Computed values

[r2SCAN+rVV10] alpha-V2O5 (space group Pmmn, No. 59), at a temperature of 600 K: lattice thermal conductivity = 3.6 W/(m·K), lattice thermal conductivity without isotope scattering = 3.6 W/(m·K), lattice thermal conductivity at a crystallite size of 100 nm = 3.1 W/(m·K), lattice heat diffusivity = 1.2 mm²/s, isochoric heat capacity Cv = 3.01 MJ/(m³ K), anharmonic phonon linewidth as a percentage of phonon frequency (weighted by heat capacity) = 5.5
[r2SCAN+U] rhombohedral BiNiO3 (bismuth nickel oxide) (space group R3, No. 146): E above hull = 37 meV atom⁻¹, theoretical density = 8.52 g/cm3, energy of formation including the spin-orbit interaction = -1.080 eV atom⁻¹
[r2SCAN meta-GGA] Dion–Jacobson Nb3Sr2RbO10: mean atomic volume = 15 A^3/atom; vs measured: volume = 14.48 Å³/atom (diffraction)
[r2SCAN + spin-orbit coupling] trigonal Ca10P6O24Se (space group P-3, No. 147), electrons as charge carriers: maximum power factor divided by relaxation time at 300 K = 4.3 ×10¹⁰ W/(m K² s), maximum power factor divided by relaxation time at 600 K = 11 ×10¹⁰ W/(m K² s), maximum power factor divided by relaxation time at 900 K = 16 ×10¹⁰ W/(m K² s)
[HSE06 + spin-orbit coupling] monoclinic ZnSr2SbP (space group P2_1/m, No. 11), positive charge carriers (holes): maximum power factor divided by relaxation time at 300 K = 3.4 ×10¹⁰ W/(m K² s), maximum power factor divided by relaxation time at 600 K = 8.9 ×10¹⁰ W/(m K² s), maximum power factor divided by relaxation time at 900 K = 15 ×10¹⁰ W/(m K² s)
[r2SCAN+U] monoclinic Cr2O5P (space group C2/c, No. 15): average frequency weighted by the Cr partial VDOS = 271 cm^-1, average frequency weighted by the P partial VDOS = 651 cm^-1, average frequency weighted by the O partial VDOS = 511 cm^-1
[r2SCAN + spin-orbit coupling] monoclinic ZrCu2Se2S (space group C2/m, No. 12), positive charge carriers (holes) (remark: The undoped crystal's own electrons and holes change the coefficient by 10 μV/K or more up to 10¹⁸ per cm³ at 600 K and up to 10¹⁹ at 900 K, and the second set's often at heavier doping and lower temperature too. Those values, of which some even have their sign reversed, hang on the gap, and on giving electrons and holes the same relaxation time. r2SCAN usually makes a gap too narrow. HSE06 gives these bands a gap of 1.15 eV): maximum power factor divided by relaxation time at 300 K = 8.9 ×10¹⁰ W/(m K² s), maximum power factor divided by relaxation time at 600 K = 25 ×10¹⁰ W/(m K² s), maximum power factor divided by relaxation time at 900 K = 39 ×10¹⁰ W/(m K² s)
[r2SCAN + spin-orbit coupling] huntite-type YGa3B4O12, electrons as charge carriers: S at carrier concentration 1e+18 cm⁻³ and T = 900 K = -668 μV K⁻¹, S at carrier concentration 1e+19 cm⁻³ and T = 900 K = -471 μV K⁻¹, S at carrier concentration 1e+20 cm⁻³ and T = 900 K = -282 μV K⁻¹, S at carrier concentration 1e+21 cm⁻³ and T = 900 K = -116 μV K⁻¹